First-principles data

PET-MAD-S 1.6 (machine-learned potential) predicts that BaSr3Po4 (Pm-3m) has a polycrystalline transverse sound velocity of 1.730 km/s and a Debye temperature from elastic wave velocities of 165.7 K.
DFT (PBEsol) gives the (111) surface of Mn8N (Fm-3m) (16.5 Å film) (remark: doubtful) a work function Φ of 5.20 eV.
MACE-MPA-0 (machine-learned potential) predicts that CuAl5 (Pmmm) has a G_H of 21.68 GPa, an aggregate Young's modulus Y (VRH) of 59.94 GPa, a ν_VRH of 0.382, a polycrystalline longitudinal elastic wave velocity v_l of 5.673 km/s, a polycrystalline transverse sound velocity of 2.478 km/s and a Debye temperature from elastic wave velocities of 333.7 K.
HLE16 gives triclinic ordered ZnSnAs0.25P1.25Sb0.5 (P1) a conduction-band effective mass of 0.07 m₀.
DFT (PBEsol) gives the (110) facet of orthorhombic Ni3Co4 (Immm) (10.0 Å slab) a mean NN distance of 2.402 Å, a distance between the top and bottom atomic planes of the slab of 7.950 Å and a shortest interatomic distance d_min of 2.374 Å.
TPSS gives Hf2Fe2IrRhIn2 (P-4m2) a density of states within about 0.4 eV of the Fermi energy of 0.379 states/eV per atom.
HSE06 hybrid DFT predicts that the (110) facet of zinc-blende beryllium polonide (8.2 Å slab) has a mean NN distance of 2.480 Å, a distance between the top and bottom atomic planes of the slab of 6.572 Å and a shortest interatomic distance d_min of 2.460 Å.
r2SCAN meta-GGA predicts that the (110) facet of orthorhombic In3As2Sb (Cmc21) (4.3 Å slab) has a surface formation energy of 0.40 J/m².
As measured, Rh0.66Pt0.33 (fcc solid solution, Fm-3m) has a bulk modulus of 259 GPa (300 K, synchrotron XRD in diamond anvil cell). PET-OMat-S (machine-learned potential) predicts that orthorhombic PtRh2 (Pnma) has a bulk modulus K of 244 GPa.
rVV10 predicts that a neutral S vacancy defect (VS) (site 2 of 2) in rhombohedral ordered PbS0.75Se0.25 (R-3m) (32-atom cell, μ_i = μ_i(pure element)) (remark: doubtful: it includes the strain energy of another functional's geometry) has an energy of formation of 2.39 eV.
DFT (PBEsol) gives monoclinic CoIrGe2Si2 (C2/m) a cell volume per atom of 14.9 Å³ per atom.
PET-OMat-S (machine-learned potential) gives Pd2Ge2SeS (P21) a bulk modulus K of 100 GPa.
PET-MAD-S 1.6 (machine-learned potential) predicts that the (110) facet of cubic PtMoVTi (F-43m) (8.7 Å slab) has a surface formation energy of 2.53 J/m².
r2SCAN meta-GGA gives a neutral Nb-on-Fe antisite defect (NbFe) in monoclinic strontium iron niobate (P21/c) (calculated in a cell of 40 atoms) (remark: not the ground state) a total magnetization of the cell of 13 μB and a largest local magnetic moment (spin contribution) of 3.844 μB.
r2SCAN meta-GGA gives Br substituting for S (site 1 of 5) in a sheet of TiMo2S5Se (1 in 15) an a of 3.254 Å, a lattice constant b of 17.07 Å, a thickness d from the bottommost to the topmost atom of 3.371 Å, a mean dopant-site bond length (CN = 3) of 2.599 Å and a ΔA_atom/A_atom of 0.584 %.
r2SCAN meta-GGA gives rhombohedral Al4RhIr2Ca (R-3m) a density of states within about 0.4 eV of the Fermi energy of 0.245 states/eV per atom.
r2SCAN+rVV10 gives Pb on the Sb site (Pb_{Sb}) in hexagonal VTi6Sb2 (P-62m) (1 out of 6) a ΔE_sub of 1.25 eV.
WC gives Ge on the Sb site (GeSb) in a sheet of BiSbSeTe2 (1 out of 7) (remark: doubtful) a total magnetization of the cell of 0.471 μB and a largest local magnetic moment (spin contribution) of 0.031 μB.
r2SCAN+D3(BJ) gives a neutral N interstitial (N_{i}) in rhombohedral ScYN2 (R3m) (48-atom cell, μ_i = μ_i(pure element)) an energy of formation of 2.66 eV.
r2SCAN+D3(BJ)-ATM gives the (110) facet of tetragonal Ag2SiAs2 (I-42d) (7.2 Å slab) an EA of 3.98 eV.
r2SCAN meta-GGA gives a neutral Se vacancy defect (VSe) in tetragonal Zn2CdSeTe2 (I-4m2) (calculated in a cell of 30 atoms) a theoretical largest energy gap near the Fermi level of 1.706 eV and a theoretical occupied-unoccupied gap of 1.706 eV.
HSE06 hybrid DFT gives a neutral Zn vacancy defect (VZn) (site 2 of 3) in monoclinic Zn3Mg3S4Se2 (Cm) (calculated in a cell of 36 atoms) a theoretical largest energy gap near the Fermi level of 2.227 eV and a theoretical occupied-unoccupied gap of 2.227 eV.
GAM gives a substitutional Ni atom (NiSi) in cubic silicon (Ia-3) (1 out of 64) a ΔE_sub of 1.00 eV.
DFT-LDA gives the (110) facet of tetragonal AlPdZr2 (P4/mmm) (10.6 Å slab) a density of states within about 0.2 eV of the Fermi energy of 0.840 states/eV per atom.